Calculated properties

Calculations on Ir2O12Y5 [C2/m] with HSE06 (remark: doubtful: the cell isn't fully relaxed) yield a maximum site-projected spin moment of 0.797 μ_B. With TASK, we obtain for S_Br (site 2 of 2) in Br6FeZr [C2/m] (1 in 24) (remark: doubtful: the run may have ended in a false, metastable or unconverged electronic or spin state) a maximum site-projected spin moment of 3.899 μ_B. Calculations on Mn substituting for Fe in Sr3HfFe2O9 [P-3m1] (1 in 6) with PBEsol+U (remark: doubtful: the cells may differ in a second way, such as a distortion that only some of them made, so their differences needn't come from the stated change) yield a maximum site-projected spin moment of 3.785 μ_B. Calculations on a (110)-oriented GaMoO3 surface [C2/c] (13.4 Å film) with r²SCAN (remark: not the ground state) yield a maximum site-projected spin moment of 1.952 μ_B. With r²SCAN, we obtain for a (100)-oriented CaF6Mn surface [C2/m] (7.8 Å film) (remark: doubtful: the result may have an error that comes from the set-up or the analysis) a maximum site-projected spin moment of 2.501 μ_B. Calculations on CuGa2In2O8Zn [Pm] with SCAN yield a maximum site-projected spin moment of 0.713 μ_B. With mBJ, we obtain for neutral Va_Sr in Cl2FHSr2 [P-4m2] (24-atom cell) (remark: doubtful: differences from other cells or methods may come from unequal k-meshes, smearings or other settings) a maximum site-projected spin moment of 0.458 μ_B. Calculations on neutral Va_Ag in Ag2F8RhSr [P2/m] (36-atom cell) with r²SCAN yield a maximum site-projected spin moment of 0.540 μ_B. Calculations on Na3Li2RuO4 [C2] with SCAN+rVV10 yield a maximum site-projected spin moment of 2.231 μ_B. Calculations on IrF4 [Fdd2] with HSE06 yield a maximum site-projected spin moment of 0.556 μ_B. Calculations on neutral Mo_i in MoO2Cl2 (molybdenum dichloride dioxide) [Cc] (30-atom cell) with r2SCAN+rVV10 (remark: doubtful: the result may have an error that comes from the set-up or the analysis) yield a maximum site-projected spin moment of 1.915 μ_B. Calculations on In_Ni in Ca2N2Ni [I4/mmm] (1 in 6) with GAM yield a maximum site-projected spin moment of 0.937 μ_B. Calculations on La2NaO6Ru [P21/c] with SCAN+rVV10 (remark: not the ground state) yield a maximum site-projected spin moment of 2.016 μ_B. In experiments on La2NaO6Ru (P21/c), the ordered moment is 1.87 μB (monoclinic double perovskite, for Ru, 4 K, neutron powder diffraction). Calculations on Ru substituting for Ge in post-perovskite MgGeO3 [Cmcm] (1 in 6) with AK13 (remark: doubtful: differences from other cells or methods may come from unequal k-meshes, smearings or other settings) yield a maximum site-projected spin moment of 1.520 μ_B. With PBEsol+U, we obtain for O6TaTiV [P42nm] a maximum site-projected spin moment of 1.840 μ_B. With r²SCAN, we obtain for Ta_Mg in akimotoite (magnesium metasilicate) [R-3] (1 in 8) (remark: doubtful) a maximum site-projected spin moment of 1.443 μ_B.